Calculated properties

- ScTlGeBr6 (P312): DFT (r2SCAN) theoretical width of the largest electronic gap close to EF 2.817 eV, theoretical energy of the lowest unoccupied state relative to the highest occupied state 2.817 eV
- LuCd8S9 (Cm), pair arrangement: intermediate: r2SCAN+D4 theoretical width of the largest electronic gap close to EF 1.901 eV, theoretical energy of the lowest unoccupied state relative to the highest occupied state 0.000 eV
- AgAlS2 (silver aluminum disulfide) (Pna21): DFT (LDA) theoretical width of the largest electronic gap close to EF 1.919 eV, theoretical energy of the lowest unoccupied state relative to the highest occupied state 1.919 eV; vs experiment: AgAlS2 (I-42d): band gap = 3.13 eV (single crystal, room-temperature gap)
- PbSn2S2Se (P21): DFT-PBEsol theoretical width of the largest electronic gap close to EF 0.361 eV, theoretical energy of the lowest unoccupied state relative to the highest occupied state 0.361 eV
- cubic cadmium(II) telluride, Nb on the Cd site, dopant: Nb, 6.25%: hybrid DFT (HSE06) (remark: doubtful: the k-mesh, or the interpolation on it, may be too coarse) theoretical width of the largest electronic gap close to EF 1.242 eV, cell spin magnetic moment 3 μ_B, maximum spin magnetic moment on a single atom 1.497 μ_B; vs experiment: undoped CdTe (zinc blende, F-43m): band gap = 1.5 eV
- BiS2 (bismuth disulfide) (C2/m), Sb on the Bi site (site 1 of 2), 1 in every 12 substituted: r2SCAN+D3(BJ) theoretical width of the largest electronic gap close to EF 1.325 eV, theoretical energy of the lowest unoccupied state relative to the highest occupied state 1.325 eV; vs experiment: BiS2 (monoclinic high-pressure phase, C2/m): band gap = 1.1 eV (powder, UV-Vis-NIR spectroscopy)
- SeO2 (selenious anhydride) (Pmc21), Pb on the Se site (site 2 of 2), dopant: Pb, 6.25%: GW (G0W0@r2SCAN) theoretical width of the largest electronic gap close to EF 2.100 eV, theoretical energy of the lowest unoccupied state relative to the highest occupied state 1.946 eV
- chalcopyrite CdSiAs2 (I-42d): HSEsol theoretical width of the largest electronic gap close to EF 1.594 eV, theoretical energy of the lowest unoccupied state relative to the highest occupied state 1.594 eV; vs experiment: band gap = 1.55 eV
- CsFeMo2O8 (P-3), neutral O-site vacancy (4-fold site), 36 atoms per supercell: DD-RSH-CAM (remark: not the ground state; doubtful) theoretical width of the largest electronic gap close to EF 3.461 eV, cell spin magnetic moment 15 μ_B
- AcOBr (actinium oxybromide) (P4/nmm), Se on the Br site, dopant: Se, 12.5%: DD-r2SCANH theoretical width of the largest electronic gap close to EF 3.296 eV, theoretical energy of the lowest unoccupied state relative to the highest occupied state 2.422 eV, cell spin magnetic moment 1 μ_B, maximum spin magnetic moment on a single atom 0.703 μ_B
- rutile tin(IV) oxide: hybrid DFT (HSE06) theoretical width of the largest electronic gap close to EF 2.795 eV, theoretical energy of the lowest unoccupied state relative to the highest occupied state 2.795 eV; vs experiment: band gap = 3.6 eV (tetragonal)
- AlBP2 (Pmn21): HISS theoretical width of the largest electronic gap close to EF 1.560 eV, theoretical energy of the lowest unoccupied state relative to the highest occupied state 1.560 eV
- YInAlN3 (P21): evGW0@r2SCAN theoretical width of the largest electronic gap close to EF 3.192 eV, theoretical energy of the lowest unoccupied state relative to the highest occupied state 3.192 eV
- CaFeTeO6 (P312), neutral O interstitial, 27 atoms per supercell: hybrid DFT (HSE06) (remark: doubtful) theoretical width of the largest electronic gap close to EF 1.208 eV
- Ga2AlAsSb2 (Pm), In on the Ga site (site 1 of 4), 1 in every 8 substituted: hybrid DFT (HSE06) theoretical width of the largest electronic gap close to EF 0.525 eV, theoretical energy of the lowest unoccupied state relative to the highest occupied state 0.525 eV
- Bi2In3SbTe9, neutral Bi antisite on the In site (site 2 of 2) in a sheet, 30 atoms per supercell: HISS theoretical width of the largest electronic gap close to EF 0.979 eV, theoretical energy of the lowest unoccupied state relative to the highest occupied state 0.979 eV
- K2CrOF5 (Cmcm): DFT (LDA) (remark: doubtful) theoretical width of the largest electronic gap close to EF 1.700 eV
- UO2F2 (uranium difluoride dioxide), S on the F site in a sheet, 1 in every 14 substituted: DFT (r2SCAN) theoretical width of the largest electronic gap close to EF 1.247 eV, theoretical energy of the lowest unoccupied state relative to the highest occupied state 1.122 eV
- β-tin(II) tetraborate, Ga on the B site (site 1 of 2), 1 in every 16 substituted: DD-r2SCANH theoretical width of the largest electronic gap close to EF 5.810 eV, theoretical energy of the lowest unoccupied state relative to the highest occupied state 5.810 eV
- CdHgSeTe (Pmc21): hybrid DFT (HSE06) theoretical width of the largest electronic gap close to EF 0.700 eV, theoretical energy of the lowest unoccupied state relative to the highest occupied state 0.700 eV
- CsPH (P1): PBEsol+D3(BJ) theoretical width of the largest electronic gap close to EF 1.877 eV, theoretical energy of the lowest unoccupied state relative to the highest occupied state 1.877 eV
- chalcopyrite zinc germanium diarsenide: DD-RSH-CAM theoretical width of the largest electronic gap close to EF 1.024 eV, theoretical energy of the lowest unoccupied state relative to the highest occupied state 1.024 eV; vs experiment: band gap = 1.15 eV
- Ba2In2O5 (barium indium oxide) (Pmm2), Cd on the In site (6-fold site), dopant: Cd, 25%: DFT-PBEsol (remark: doubtful) theoretical width of the largest electronic gap close to EF 0.221 eV; vs experiment: Ba2In2O5 (Ima2): optical gap = 2.94 eV (at an unstated temperature, by diffuse reflectance spectroscopy, on a polycrystal)
- Cu3VS3Se (R3m), Cl on the S site, 1 in every 12 substituted: hybrid DFT (HSE06) theoretical width of the largest electronic gap close to EF 1.624 eV, theoretical energy of the lowest unoccupied state relative to the highest occupied state 1.624 eV, cell spin magnetic moment 1 μ_B, maximum spin magnetic moment on a single atom 1.035 μ_B
- Cs3Y3Zn3BiSe8 (Cmcm), dopants far apart: DFT (r2SCAN) (remark: doubtful) theoretical width of the largest electronic gap close to EF 1.616 eV
- Be2Cl3I (Cm): DD-r2SCANH theoretical width of the largest electronic gap close to EF 8.471 eV, theoretical energy of the lowest unoccupied state relative to the highest occupied state 8.471 eV
- Hf2SnGeO8 (Pm), Ga on the Sn site, 1 in every 4 substituted: DFT (r2SCAN) theoretical width of the largest electronic gap close to EF 3.024 eV, theoretical energy of the lowest unoccupied state relative to the highest occupied state 0.000 eV
- chalcostibite copper antimony disulphide, Au on the Cu site, 1 in every 8 substituted: DFT-PBEsol theoretical width of the largest electronic gap close to EF 0.620 eV, theoretical energy of the lowest unoccupied state relative to the highest occupied state 0.620 eV; vs experiment: undoped CuSbS2 (Pnma): band gap = 1.5 eV
- In4GaAl3Sb8 (P1), neutral In-site vacancy (site 3 of 4), 32 atoms per supercell: AM05 theoretical width of the largest electronic gap close to EF 0.274 eV, theoretical energy of the lowest unoccupied state relative to the highest occupied state 0.000 eV
- Cd2HgZn3Te6 (Pm), neutral Te-site vacancy (site 6 of 6), 24 atoms per supercell: hybrid DFT (HSE06) theoretical width of the largest electronic gap close to EF 1.722 eV, theoretical energy of the lowest unoccupied state relative to the highest occupied state 1.722 eV
- RbCrC2O6 (R-3), Ge substituting for C, 1 in 8: hybrid DFT (HSE06) theoretical width of the largest electronic gap close to EF 4.204 eV, theoretical energy of the lowest unoccupied state relative to the highest occupied state 4.204 eV, cell spin magnetic moment 12 μ_B, maximum spin magnetic moment on a single atom 2.651 μ_B
- Rb2AgCl7 (C2/m): HLE17 theoretical width of the largest electronic gap close to EF 1.813 eV, theoretical energy of the lowest unoccupied state relative to the highest occupied state 0.688 eV